Computed values

PET-OMAD-S (machine-learned potential) run on A15 Mo3Al in Pm-3n, neutral H interstitial (H(i)), 32-atom supercell, Mo-rich conditions finished: defect formation energy = 0.4 eV
PBE+D3(BJ) run on W4PS5Se2 in Cm, large pair separation finished: shortest distance between the two P atoms = 6.160 Å
PBEsol run on Mg4ZnO5 in C2/m, (1 1 0) facet, 5.6 Å thick film finished: electron affinity = 3.4 eV
PBEsol run on TiWAgCu2 in I4mm, (1 1 0) facet, 3.8 Å thick film finished: density of states within about 0.2 eV of the Fermi level = 1.174 states/eV per atom
PET-MAD-S 1.6 (machine-learned potential) run on 1T-titanium diselenide (remark: doubtful: it includes the strain energy of another functional's geometry) finished: energy of formation = -1.3 eV per atom
PET-OMAD-S+D3(BJ) (machine-learned potential) run on InGaSeTe in R3m finished: volume = 28 Å³ per atom
GW (G₀W₀@PBE) run on NbN in I41md finished: calculated band gap = 0.6 eV [experiment: NbN (Fm-3m): band gap = 0 eV (a metal, no gap)]
r2SCAN0 run on Mg8Zn4O11Cl in P3m1 (remark: doubtful) finished: largest spin moment on one atom = 0.068 μB
optB86b-vdW run on molybdenum phosphide in P-6m2, (11-20) facet, 8.1 Å thick film finished: density of states within about 0.2 eV of the Fermi level = 0.918 states/eV per atom
LDA run on orthorhombic dicalcium silicide in Pnma, neutral Ca vacancy (V(Ca)) (3-fold site), 24-atom supercell, Ca-rich conditions (remark: doubtful: it includes the strain energy of another functional's geometry) finished: defect formation energy = 2.9 eV
LDA run on TiGeSi in C2/c finished: density of states within about 0.2 eV of the Fermi level = 0.374 states/eV per atom
PET-MAD-S 1.6 (machine-learned potential) run on ScInN2 in Pmmn, (0 1 0) facet, 4.5 Å thick film finished: surface energy = 1.1 J/m²